First-principles data

## Ga2AlN3 in P63mc
DFT-PBEsol results
computed band gap: 2.48 eV
lab value: Ga2AlN3 (alloy, P63mc): band gap = 4.09 eV (film, photoluminescence peak)